{"formula": "Ni4Co2Fe3Mn", "sg": "Pmm2", "xc": "r2SCAN meta-GGA", "volume [Å3/atom]": 11}
{"formula": "Ru2SrO6", "sg": "P-31m", "xc": "r2SCAN meta-GGA", "volume [Å3/atom]": 14}
{"formula": "HfCu2MgTe4", "sg": "I-42m", "xc": "TM", "volume [Å3/atom]": 29}
{"formula": "Sc2SbBi", "sg": "R-3m", "xc": "HSE06 hybrid DFT", "volume [Å3/atom]": 26}
{"formula": "FeNi3", "sg": "I4/mmm", "xc": "r2SCAN meta-GGA", "volume [Å3/atom]": 11, "measured": "FeNi3 (Pm-3m): volume 11.14 Å³/atom (diffraction)"}
{"formula": "WHfO5", "sg": "C2/m", "xc": "r2SCAN meta-GGA", "volume [Å3/atom]": 14}
{"formula": "Hg5ZnS2Te4", "sg": "P3m1", "xc": "SOGGA", "volume [Å3/atom]": 30}
{"formula": "Sb3S3O2", "sg": "I4/mmm", "case": "-3% (001) biaxial strain", "xc": "SevenNet-0+D3(BJ) (machine-learned potential)", "volume [Å3/atom]": 18}
{"formula": "Ti3ZrSe8", "sg": "R-3m", "xc": "rVV10", "volume [Å3/atom]": 24}
{"formula": "GeSe (germanium(II) selenide)", "sg": "F-43m", "case": "under 2 GPa", "xc": "DFT-LDA", "volume [Å3/atom]": 28, "measured": "GeSe (Pnma) at ambient pressure: volume 22.57 Å³/atom (diffraction)"}
{"formula": "AlW8", "sg": "Immm", "xc": "TM", "volume [Å3/atom]": 16}
{"formula": "PdVTe4", "sg": "Cm", "xc": "r2SCAN+rVV10", "volume [Å3/atom]": 26}